Simulation summary

According to r²SCAN, alpha-AlLiO$_2$ (-1.5% strain applied along the [0001] axis) (remark: without LO-TO splitting) has a highest phonon wavenumber at q = 0 (without LO–TO splitting) of 734 cm^-1.
At the RPBE level, fluorite-type MgF$_2$ (remark: without LO-TO splitting) shows a highest phonon wavenumber at q = 0 (without LO–TO splitting) of 372 cm^-1. Experiment gives MgF2 (rutile, P42/mnm) a highest zone-centre phonon of 511.2 cm⁻¹ (single crystal, 300 K, Raman spectroscopy).
According to PET-OMAD-S (machine-learned potential), Ta6PtAl (Pm-3) (remark: without LO-TO splitting) has a highest phonon wavenumber at q = 0 (without LO–TO splitting) of 286 cm^-1.
According to GGA-PBEsol, WHfN$_2$ (P-6m2) (at 8 GPa) (remark: without LO-TO splitting) has a highest phonon wavenumber at q = 0 (without LO–TO splitting) of 629 cm^-1.
According to GGA-PBEsol, a sheet of ZrSe$_2$ (-1.2% uniaxial strain along the shortest lattice vector) (remark: without LO-TO splitting) has a highest phonon wavenumber at q = 0 (without LO–TO splitting) of 260 cm^-1.
At the LDA level, a sheet of GeSe (under an in-plane biaxial strain of +2%) (remark: without LO-TO splitting) shows a highest phonon wavenumber at q = 0 (without LO–TO splitting) of 244 cm^-1.
At the GFN1-xTB (tight binding) level, a sheet of ZrSSe (under an in-plane biaxial strain of +3%) (remark: without LO-TO splitting) shows a highest phonon wavenumber at q = 0 (without LO–TO splitting) of 251 cm^-1.
According to PET-MAD-S 1.6+D3(BJ) (machine-learned potential), In$_2$GaAlSb$_4$ (Cm, monoclinic) (remark: without LO-TO splitting) has a highest phonon wavenumber at q = 0 (without LO–TO splitting) of 313 cm^-1.
According to PET-MAD-S 1.6 (machine-learned potential), WC-type NbN (P-6m2) (+2% biaxial strain in the (0001) plane) (remark: without LO-TO splitting) has a highest phonon wavenumber at q = 0 (without LO–TO splitting) of 498 cm^-1.
According to rVV10+U, BaSrZrSnO6 (Pmmm) (remark: without LO-TO splitting) has a highest phonon wavenumber at q = 0 (without LO–TO splitting) of 751 cm^-1.
At the GGA-PBEsol level, MgO (Fm-3m) (at 20 GPa) (remark: without LO-TO splitting) shows a highest phonon wavenumber at q = 0 (without LO–TO splitting) of 490 cm^-1. As measured, MgO (rocksalt, Fm-3m) at ambient pressure has a highest zone-centre phonon of 401 cm⁻¹ (powder, IR absorption).
At the r2SCAN+rVV10 level, ordered Sn$_{0.5}$Ge$_{0.5}$O (P4/nmm) (biaxial ε$_∥$ = -3%, (001) plane) (remark: without LO-TO splitting) shows a highest phonon wavenumber at q = 0 (without LO–TO splitting) of 590 cm^-1.
At the LAK level, wurtzite GaAs (remark: without LO-TO splitting) shows a highest phonon wavenumber at q = 0 (without LO–TO splitting) of 282 cm^-1. As measured, GaAs (P63mc) has a highest zone-centre phonon of 267 cm⁻¹ (nanostructure, Raman scattering at room temperature).
According to PET-OMat-S (machine-learned potential), Nb$_4$Pb$_3$Ba$_3$S$_{16}$ (C2/m) (remark: without LO-TO splitting) has a highest phonon wavenumber at q = 0 (without LO–TO splitting) of 461 cm^-1.
At the GGA-PBEsol level, FeSiAs (F-43m) (remark: without LO-TO splitting) shows a highest phonon wavenumber at q = 0 (without LO–TO splitting) of 287 cm^-1.
At the PET-OMat-S (machine-learned potential) level, hexagonal WC (P-6m2) (-4.5% biaxial strain in the (0001) plane) (remark: without LO-TO splitting) shows a highest phonon wavenumber at q = 0 (without LO–TO splitting) of 652 cm^-1.